DFT results

compound	space group	system	theory	atomic volume [Å³ per atom]	experiment
orthorhombic TiW₂NbC₄ (titanium tungsten niobium carbide)	#25	at 5 GPa	DFT-r2SCAN	10.7	-
rhombohedral nickel subsulphide	-	-	DFT (LDA)	12.4	volume 13.50 Å³/atom (diffraction)
CsGaOSe	Pmm2	at 0.5 GPa	MACE-MPA-0 (machine-learned potential)	25.9	-
monoclinic Mg₃CdZn₄O₈ (magnesium cadmium zinc oxide)	#6	+1.5% biaxial strain in the (001) plane	DFT-PBE	13.0	-
rhombohedral Y-Pd compound Y₃Pd₄	#148	+4.5% uniaxial strain along [0001]	DFT (LDA)	19.6	-
rock-salt cadmium telluride	#225	-	SCAN	27.6	CdTe (F-43m): volume 34.01 Å³/atom (diffraction)
hexagonal ordered Ta₀.₅Nb₀.₅N	#187	-	PET-OMat-S (machine-learned potential)	10.8	-
2H-silicon carbide	#186	-1% uniaxial strain along [1-100]	DFT-PBE	10.4	unstrained SiC (P63mc): volume 10.34 Å³/atom (diffraction)
monoclinic InB₇N₈	#8	-	PBE+D3(BJ)	11.3	-
cubic CoZnCr₄O₈ (cobalt zinc chromium oxide)	#216	-	rigid-ion Morse (force field)	10.5	-
tetragonal Ti-Ta-Nb-Ru compound Ti₃TaNb₄Ru₈	#99	-	DFT-PBE	15.4	-
monoclinic HfTaMoSi₆ (hafnium tantalum molybdenum silicide)	#3	+3.6% biaxial strain in the (100) plane	SevenNet-0 (machine-learned potential)	15.2	-